Q: What does PBEsol give for W₃MoSi₈ (C2/m) (at 10 GPa)?
A: The volume is 13 Å³ per atom.

Task: estimate the PBEsol result for In₆NAs₅ (P3m1).
Answer: volume 26 Å³ per atom

Q: What does PET-OMat-S (machine-learned potential) give for In₄GaSb₅ (R3m) (at 6 GPa)?
A: The volume is 31 Å³ per atom.

Q: What does PBEsol give for L12 Fe₃Ga (spins alternating (111) planes)?
A: The volume is 11 Å³ per atom.
Measurements on Fe3Ga (Pm-3m) find a volume of 12.45 Å³/atom (diffraction).

Q: What does PBEsol give for LaAg2Al3 (P6/mmm)?
A: The volume is 19 Å³ per atom.

Task: estimate the PBE result for rock-salt HgS (Fm-3m) (at 4 GPa).
Answer: volume 21 Å³ per atom
Measurements on HgS (F-43m) at ambient pressure find a volume of 25.05 Å³/atom (diffraction).

Q: What does PBEsol give for ZrTiN₂ (P4/mmm)?
A: The volume is 11 Å³ per atom.

Task: estimate the PBEsol result for HfC (P63/mmc) (at 10 GPa).
Answer: volume 12 Å³ per atom

Task: estimate the SevenNet-l3i5 (machine-learned potential) result for cinnabar phase of mercury(II) telluride.
Answer: volume 30 Å³ per atom
Experimentally, HgTe (F-43m) has a volume of 33.70 Å³/atom (diffraction).

Q: What does PBE give for PtIrSi₂ (Pmn2₁) (+2% biaxial strain in the (001) plane)?
A: The volume is 15 Å³ per atom.

Q: What does BLYP give for Ni₆InSn (P4/mmm)?
A: The volume is 14 Å³ per atom.

Q: What does PBE give for ZrSi₃O₈ (R3m) (at 1 GPa)?
A: The volume is 20 Å³ per atom.